First-principles data

When a Nb atom occupying a Ti lattice site (NbTi) in GaPt₂Ti₂Sb in I4̄2d, no. 122 (1 in 8) is calculated with HSE06 hybrid DFT, the calculated widest gap near the Fermi level is 1.324 eV and the calculated gap between filled and empty levels is 0.000 eV.

When Sc7InN8 in P4/mmm is calculated with r²SCAN+SOC, the calculated widest gap near the Fermi level is 0.454 eV and the calculated gap between filled and empty levels is 0.454 eV.

When a Ga atom occupying an Al lattice site (GaAl) in AlInB₄N₆ in P3m1, no. 156 (1 in 4) is calculated with HSEsol, the calculated widest gap near the Fermi level is 1.160 eV and the calculated gap between filled and empty levels is 1.160 eV.

We ran B1WC on a Ca atom occupying a Cd lattice site (CaCd) in CdIn₂O₄ (cadmium indium oxide) in I4₁/amd, no. 141 (1 in 4) and found that its calculated widest gap near the Fermi level is 2.505 eV and its calculated gap between filled and empty levels is 2.505 eV.

We ran r²SCAN0 on a Fe atom occupying an As lattice site (FeAs) (8-fold site) in NbAs₂ (niobium diarsenide) in C2/m, no. 12 (1 in 24) (remark: doubtful) and found that its calculated widest gap near the Fermi level is 0.660 eV and its calculated gap between filled and empty levels is 0.660 eV. In the lab, undoped NbAs2 (C2/m) shows a band gap of 0 eV (a metal, no gap).

We ran HISS on a neutral Pb-on-Sn antisite (PbSn) in Sn₂Pb₃SSe₄ in I4/mmm, no. 139 (30-atom cell) (remark: doubtful: the cells may differ in a second way, such as a distortion that only some of them made, so their differences needn't come from the stated change) and found that its calculated widest gap near the Fermi level is 0.393 eV and its calculated gap between filled and empty levels is 0.393 eV.

We ran r2SCAN meta-GGA on a neutral La vacancy (VLa) (site 1 of 2) in AlLa₅Se₈ in I4̄, no. 82 (28-atom cell) and found that its calculated widest gap near the Fermi level is 1.159 eV and its calculated gap between filled and empty levels is 0.000 eV.

We ran HSE06 hybrid DFT on Al₃GaIn₂Sb₆ in Pmm2, no. 25 and found that its calculated widest gap near the Fermi level is 1.116 eV and its calculated gap between filled and empty levels is 1.116 eV.

When Ca₃Sb₂S₄Te₂ in C2/m, no. 12 is calculated with LC-ωPBE, the calculated widest gap near the Fermi level is 5.649 eV and the calculated gap between filled and empty levels is 5.649 eV.

We ran HSE06 hybrid DFT on a Ga atom occupying a Zn lattice site (GaZn) in ZnRb₂AsH in P2₁/m, no. 11 (1 in 6) and found that its calculated widest gap near the Fermi level is 1.005 eV, its calculated gap between filled and empty levels is 1.005 eV, its net spin moment of the cell is 1 μB and its largest spin moment on one atom is 0.046 μB.

When a Li atom occupying a Zn lattice site (LiZn) (site 4 of 5) in ordered ZnS₀.₆₂₅Se₀.₃₇₅ in Pmm2, no. 25 (1 in 16) is calculated with N12, the calculated widest gap near the Fermi level is 2.019 eV and the calculated gap between filled and empty levels is 0.000 eV.

When Pb₃Mg₃P₂TeO₁₄ in P321, no. 150 is calculated with HSE06 hybrid DFT, the calculated widest gap near the Fermi level is 4.773 eV and the calculated gap between filled and empty levels is 4.773 eV. In experiments on it, the band gap is 4.96 eV (trigonal).

When RbB₂NbO₆ in Pmn2₁, no. 31 is calculated with HSE06 hybrid DFT, the calculated widest gap near the Fermi level is 4.821 eV and the calculated gap between filled and empty levels is 4.821 eV.

When a neutral Tl vacancy (VTl) (site 1 of 2) in BiTl₂AsTe₄ in P2/m, no. 10 (32-atom cell) is calculated with r²SCAN+rVV10, the calculated widest gap near the Fermi level is 0.413 eV and the calculated gap between filled and empty levels is 0.000 eV.

When a S atom occupying a Te lattice site (STe) (site 2 of 2) in ordered CdSe₀.₂Te₀.₈ in Cm, no. 8 (1 in 12) is calculated with B3LYP, the calculated widest gap near the Fermi level is 1.580 eV and the calculated gap between filled and empty levels is 1.580 eV. Measurements on undoped CdSe0.2Te0.8 (alloy, F-43m) find a band gap of 1.43 eV (photoluminescence).

When a neutral F vacancy (VF) in BaSiF₆ (barium silicofluoride) in Fm3̄m, no. 225 (32-atom cell) is calculated with r2SCAN meta-GGA, the calculated widest gap near the Fermi level is 5.101 eV and the calculated gap between filled and empty levels is 1.746 eV.

When a Fe atom occupying a Li lattice site (FeLi) in ilmenite-type lithium metaniobate (1 in 8) is calculated with HSE06 hybrid DFT (remark: doubtful: the run may have ended in a false, metastable or unconverged electronic or spin state), the calculated widest gap near the Fermi level is 2.068 eV and the calculated gap between filled and empty levels is 0.000 eV. Experimentally, undoped LiNbO3 (ferroelectric, R3c) has an optical gap of 3.78 eV (direct, optical absorption).

We ran HSE06 hybrid DFT on a neutral O vacancy in YSiO in R-3m (24-atom cell) and found that its calculated widest gap near the Fermi level is 0.658 eV and its calculated gap between filled and empty levels is 0.597 eV.

When SnHf₂GeO₈ in Cmm2, no. 35 is calculated with DD-PBE0, the calculated widest gap near the Fermi level is 4.911 eV and the calculated gap between filled and empty levels is 4.911 eV.

We ran WC on Cs2LiTlCl6 in Fm-3m and found that its calculated widest gap near the Fermi level is 3.409 eV and its calculated gap between filled and empty levels is 1.324 eV.

We ran HSE06 hybrid DFT on ordered CdSe₀.₄Te₀.₆ in Cm, no. 8 and found that its calculated widest gap near the Fermi level is 1.316 eV and its calculated gap between filled and empty levels is 1.316 eV. In experiments on CdSe0.4Te0.6 (alloy), the band gap is 1.32 eV (minimum of gap versus composition).

We ran TPSSh on Zn₂Cd₃S₃Te₂ in Cm, no. 8 and found that its calculated widest gap near the Fermi level is 0.718 eV and its calculated gap between filled and empty levels is 0.718 eV.

We ran DFT-LDA on HgS in Pmn21 and found that its calculated widest gap near the Fermi level is 0.465 eV and its calculated gap between filled and empty levels is 0.465 eV. In experiments on HgS (P3121), the band gap is 2.1 eV (red form).

When Al₇P₂As₃Sb₂ in R3m, no. 160 is calculated with DFT-LDA, the calculated widest gap near the Fermi level is 0.383 eV and the calculated gap between filled and empty levels is 0.383 eV.

We ran sX-LDA on a Br atom occupying a Te lattice site (BrTe) in stannite ZnCu₂SiTe₄ (1 in 16) and found that its calculated widest gap near the Fermi level is 0.478 eV, its calculated gap between filled and empty levels is 0.478 eV, its net spin moment of the cell is 1 μB and its largest spin moment on one atom is 0.198 μB. As measured, undoped ZnCu2SiTe4 (tetragonal, I-42m) has a band gap of 1.47 eV.

We ran HSE06 hybrid DFT on a neutral Mg vacancy (VMg) in Al₃InMg₂O₈ in C2/m, no. 12 (28-atom cell) and found that its calculated widest gap near the Fermi level is 2.787 eV, its calculated gap between filled and empty levels is 1.501 eV, its net spin moment of the cell is 2 μB and its largest spin moment on one atom is 0.486 μB.

We ran MN12-SX on beta-iron disilicide and found that its calculated widest gap near the Fermi level is 1.718 eV and its calculated gap between filled and empty levels is 1.718 eV. Measurements on it find a band gap of 0.85 eV (orthorhombic β, 298 K, direct).

We ran HISS on I substituting for Cl in Rb2MnCl6 in Fm-3m (1 in 24) and found that its calculated widest gap near the Fermi level is 1.484 eV, its calculated gap between filled and empty levels is 1.484 eV, its net spin moment of the cell is 12 μB and its largest spin moment on one atom is 3.541 μB.

When N substituting for O in KAlC2O6 in R-3 (16.7% N) is calculated with HSE03, the calculated widest gap near the Fermi level is 3.121 eV, the calculated gap between filled and empty levels is 3.121 eV, the net spin moment of the cell is 1 μB and the largest spin moment on one atom is 0.463 μB.

When Al₅GaSb₆ in R3, no. 146 is calculated with r²SCAN0, the calculated widest gap near the Fermi level is 2.273 eV and the calculated gap between filled and empty levels is 2.273 eV.

When a Rh atom occupying a W lattice site (RhW) in CaWO₄ (calcium wolframate) in I4₁/a, no. 88 (25% Rh) is calculated with HSE06 hybrid DFT (remark: doubtful), the calculated widest gap near the Fermi level is 1.759 eV.

We ran DD-RSH-CAM on a Zr atom occupying a vanadium lattice site (Zr_V) in α-vanadia in Pmmn, no. 59 (1 in 8) and found that its calculated widest gap near the Fermi level is 4.258 eV, its calculated gap between filled and empty levels is 4.258 eV, its net spin moment of the cell is 1 μB and its largest spin moment on one atom is 0.784 μB. Experiment gives undoped V2O5 (Pmmn) a band gap of 2.1 eV.